DFT results

crystal, space group, case, functional, atomic volume [Å3/atom], experimental value
InGa2N3, "Cmc21, no. 36", -1% uniaxial strain along [100], PBEsol, 12.5, -
scheelite-type strontium tungstate, -, -, PET-OMAD-S (machine-learned potential), 14.4, -
CuBiAsCl, "R3m, no. 160", at 2 GPa, PBE+D3(BJ), 25.3, -
ZrZn3, "Fm-3m, no. 225", -, r2SCAN, 16.0, -
4H-silicon carbide, "P63mc, no. 186", -0.8% biaxial strain in the (0001) plane, GFN1-xTB (tight binding), 11.1, unstrained SiC (R3m): volume 10.35 Å³/atom (diffraction)
beta-iron monoboride, -, -2.4% biaxial strain in the (100) plane, MACE-MPA-0 (machine-learned potential), 7.6, "unstrained FeB (Pnma): volume 8.23 Å³/atom (300 K, diffraction)"
Pt3S4Se2, P-3m1, -, PBE+D3(BJ), 18.0, -
Sc2GaAl3N6, "Cm, no. 8", -, PET-OMAD-S (machine-learned potential), 9.5, -
WO3, Pm-3m, +1.5% uniaxial strain along [111], PET-MAD-S 1.6 (machine-learned potential), 13.7, unstrained WO3 (P21/c): volume 13.22 Å³/atom (diffraction)
SnGe3Si2N8, Pm, -0.8% uniaxial strain along [010], PBEsol, 12.2, -
rock-salt rubidium chloride, "Fm-3m, no. 225", -, PBEsol, 35.0, volume 35.60 Å³/atom (diffraction)
layered perovskite KLaTiO4, -, -, PBEsol, 14.0, "volume 14.20 Å³/atom (298 K, diffraction)"
Au2Pt, "P63/mmc, no. 194", -, PBEsol, 16.6, -
wurtzite AlN, P63mc, -0.8% uniaxial strain along [11-20], MEAM (force field), 10.4, unstrained AlN (P63mc): volume 10.43 Å³/atom (diffraction)
Sr2PbRuO6, "P4/mmm, no. 123", -, LDA, 13.3, -
plattnerite (lead dioxide), -, -, PW91, 15.3, volume 13.87 Å³/atom (diffraction)
Ti2CN, "R-3m, no. 166", -, PBEsol, 9.6, -
ordered Hf0.75Ti0.25N, "C2/m, no. 12", +0.75% biaxial strain in the (010) plane, PET-OMat-S (machine-learned potential), 11.3, -
CoAgCu2, P4/mmm, at 2.5 GPa, PBE, 13.0, -
Ga3P2As, I-4m2, -, GFN1-xTB (tight binding), 22.9, -
LuScF6, P-3m1, -, SevenNet-l3i5+D3(BJ) (machine-learned potential), 12.9, -
NaMgHBr2, "Pmmm, no. 47", at 5 GPa, PET-OMat-S (machine-learned potential), 19.1, -
RbOs2O6 beta-pyrochlore, -, -, MACE-MPA-0 (machine-learned potential), 14.9, "volume 14.34 Å³/atom (2 K, diffraction)"
orthorhombic β-lithium aluminate, -, -, r2SCAN, 10.0, "LiAlO2 (P41212): volume 10.43 Å³/atom (345 K, diffraction)"